Task: estimate the r2SCAN+rVV10 result for Pt₃B₈S₁₄ in No. 147.
Answer: average volume per atom 16.6 Å3/atom

Task: estimate the r2SCAN+rVV10 result for K₃TaSeS₃ in No. 160.
Answer: average volume per atom 28.8 Å3/atom

Task: estimate the DFT-r2SCAN result for MoGaAl₄ in No. 182.
Answer: average volume per atom 15.2 Å3/atom

Task: estimate the DFT-r2SCAN result for La₄Ga₆O₁₅ in No. 8.
Answer: average volume per atom 13.5 Å3/atom
As measured, La4Ga6O15 (Ima2) has a volume of 13.54 Å³/atom (293 K, diffraction).

Task: estimate the DFT-r2SCAN result for Sn27O52 in P2/m.
Answer: average volume per atom 13.1 Å3/atom

Task: estimate the r2SCAN+U result for TaVO₄ in No. 65.
Answer: average volume per atom 11.1 Å3/atom

Task: estimate the DFT-r2SCAN result for SrLu₂NiO₅ in No. 62.
Answer: average volume per atom 12.6 Å3/atom

Q: What does r2SCAN+U give for Na14Cu7Ti5Sn2O28 in C2/m?
A: The average volume per atom is 10.8 Å3/atom.